With DFT-PBE, we obtain for LuSH in P4/nmm an elastic Debye temperature of 371.9 K.
With SevenNet-0 (machine-learned potential), we obtain for HT-LCO (+4.5% uniaxial strain along [0001]) a volume of 8.4 Å³/atom. Experiment gives unstrained LiCoO2 (R-3m) a volume of 8.06 Å³/atom (diffraction).
Calculations on a 2D sheet of platinum zirconium titanium sulfide PtZrTiS6 with DFT (LDA) yield an electron affinity of 5.53 eV.
With DFT-PBE, we obtain for Hf2Cr3Ru in P63/mmc a net magnetic moment of 0.00 μB/atom.
Calculations on intermetallic Lu4IrAuAg2 in R-3m, rhombohedral with DFT-r2SCAN yield a density of states within about 0.2 eV of the Fermi level of 0.532 states/eV per atom.
With DFT-HSE06, we obtain for FeAsS in P21/c (remark: doubtful: the k-points may have missed a band edge, or a crossing of bands) a computed smallest direct gap of 1.757 eV. In experiments on FeAsS (P21/c), the band gap is 0.78 eV.
With PW91, we obtain for ordered Sn0.5Si2.5Ge2C in Pm, monoclinic (remark: doubtful) a density of states within about 0.4 eV of the Fermi level of 0.208 states/eV per atom.
Calculations on intermetallic FeCoPt in Imm2, orthorhombic with WC yield a density of states within about 0.2 eV of the Fermi level of 1.114 states/eV per atom, a mean Fermi velocity of 2.736 10⁵ m/s, a spin polarisation near the Fermi level of -60.94 % and a largest spin moment on one atom of 2.732 μB.
Calculations on Ga2PAs in P3m1 (on the lattice of In2PAs) with SevenNet-0 (machine-learned potential) (remark: without LO-TO splitting) yield a highest zone-center phonon frequency of 277 cm-1.
Calculations on Ti3Hf2C2N3 in Imm2, orthorhombic with DFT-PBEsol yield a density of states within about 0.2 eV of the Fermi level of 0.344 states/eV per atom.
Calculations on ordered Hf0.2Ti0.8N in I4/m, tetragonal with DFT-PBE yield a density of states within about 0.2 eV of the Fermi level of 0.430 states/eV per atom.
With rev-vdW-DF2, we obtain for the hafnium platinum sulfide HfPtS4 in P3m1, trigonal a mean electron effective mass of 0.56 m_e.